Hf4GaGe (I422) / SevenNet-0 (machine-learned potential) / Γ-point frequency of the computational cell's topmost phonon branch: 225.6 1/cm
Tl2Ga2S3Te (No. 156) / HISS / calculated minimum direct band gap: 0.924 eV
Mn-Fe-Pb compound Mn2FePb (No. 123) / hybrid DFT (HSE06) (remark: doubtful) / Voigt–Reuss–Hill shear modulus: 36.63 GPa / Young's modulus E in the Hill approximation: 93.56 GPa / stiffness matrix element C11: 114.8 GPa / stiffness matrix element C12: 39.32 GPa / stiffness matrix element C13: 47.37 GPa / stiffness matrix element C33: 135.3 GPa
Ruddlesden-Popper Ba2ZrO4, under an applied pressure of 6 GPa / DFT (r2SCAN) / atomic volume: 16 Å³ per atom; vs experiment: Ba2ZrO4 (I4/mmm) at ambient pressure: volume = 17.16 Å³/atom (diffraction)
Ba-Al-Pt-Au compound BaAl2PtAu (No. 107) / DFT (r2SCAN) / near-Fermi-level density of states (DOS, window half-width ≈ 0.2 eV): 0.538 states/eV per atom / direction-averaged Drude plasma frequency: 5.237 eV / intraband plasma frequency ωp (E ∥ ab): 6.003 eV / intraband plasma frequency ωp (E ∥ c): 3.192 eV / direction-averaged resistivity scaling figure of merit (ρ0λ): 12.72 10⁻¹⁶ Ω m² / basal-plane ρλ: 9.712 10⁻¹⁶ Ω m²
molybdenum trioxide (No. 9) / DFT-PBEsol (remark: without LO-TO splitting) / highest-frequency Γ mode without LO–TO splitting: 1016 1/cm; vs experiment: MoO3 (orthorhombic alpha, Pnma): highest zone-centre phonon = 996 cm⁻¹ (300 K, micro-Raman)
pyrochlore cadmium pyroantimonate / DFT-PBEsol / lowest q = 0 optical phonon frequency ν_opt (minus sign if imaginary): 75.43 1/cm / double refraction (ne − no): 0.000
InAlO3 (indium aluminum oxide) (No. 148) / DFT-PBEsol / formation energy from the elements: -2.3 eV/atom
NaLuRuH6 (sodium lutetium ruthenium hydride) (No. 216) / r²SCAN+D3(BJ)-ATM / lowest q = 0 optical phonon frequency ν_opt (minus sign if imaginary): 142.0 1/cm / average ε∞: 5.006 / static refractive index n(0) averaged over directions: 2.237 / double refraction (ne − no): 0.000
ilmenite-type zinc metagermanate, +1.2% (0001) biaxial strain / DFT (r2SCAN) / lowest q = 0 optical phonon frequency ν_opt (minus sign if imaginary): 128.7 1/cm / average ε∞: 4.071 / static refractive index n(0) averaged over directions: 2.018 / double refraction (ne − no): -0.061
Cs2NaCdF6 (Fm-3m) / DFT (r2SCAN) / lowest q = 0 optical phonon frequency ν_opt (minus sign if imaginary): 72.92 1/cm
Sc-Ti-Ag compound ScTiAg (No. 129) / PET-OMAD-S (machine-learned potential) / Voigt–Reuss–Hill shear modulus: 40.68 GPa / Young's modulus E in the Hill approximation: 105.8 GPa / stiffness matrix element C11: 130.4 GPa / stiffness matrix element C12: 49.62 GPa / stiffness matrix element C13: 78.47 GPa / stiffness matrix element C33: 123.5 GPa
bismuth tantalate (No. 88) / MACE-MPA-0 (machine-learned potential) / formation energy from the elements: -2.4 eV/atom
Ca4AsP11 (No. 1) / r²SCAN+D4+SOC / electron effective mass: 0.50 m_e
Y6AlSn (P4/mmm), on the lattice of Sc6AlSn / DFT (r2SCAN) / phonon-limited in-plane resistivity ρab at 300 K: 54.96 μΩ-cm / ρph(300 K) along c: 56.76 μΩ-cm / electron-phonon interaction constant lambda: 0.863 / electron mean free path λ (300 K): 2.350 nm
CaZrBi2 (R-3m), -1.2% uniaxial strain along [1-100] / r²SCAN-L / calculated band gap: 0.0 eV
CaMgTi2O6 (calcium magnesium titanium oxide) (No. 146) / DFT (r2SCAN) / polycrystalline shear wave velocity: 4.550 km/s / ΘD (elastic): 677.2 K
MoGeO2 (No. 12), -3% (010) biaxial strain / DFT (r2SCAN) / near-Fermi-level density of states (DOS, window half-width ≈ 0.2 eV): 0.332 states/eV per atom / average Fermi velocity: 6.388 10⁵ m/s / strain energy: 22.98 meV per atom / direction-averaged in-plane stress σip (positive for tension): -11.96 GPa
Mg-Pt-Ag compound MgPt6Ag (No. 225) / DFT (r2SCAN) / bulk resistivity at room temperature: 12 μΩ-cm
In2B5P3As4 (No. 160) / PET-OMAD-S (machine-learned potential) / atomic volume: 16 Å³ per atom
TaIr2B4 (Immm) / DFT (r2SCAN) / formation energy from the elements: -0.4 eV/atom
CoAl (P6/mmm) / DFT-PBEsol / near-Fermi-level density of states (DOS, window half-width ≈ 0.2 eV): 1.173 states/eV per atom / spin polarisation near the Fermi level: -62.21 % / largest atomic spin magnetic moment: 0.593 μB
Mg-La-Al compound Mg4LaAl3 (No. 123) / DFT-PBEsol / bulk resistivity at room temperature: 14 μΩ-cm
MnPt5 (Cmmm), +2% biaxial strain in the (010) plane / HISS (remark: doubtful) / strain energy: 10.03 meV per atom / direction-averaged in-plane stress σip (positive for tension): 5.072 GPa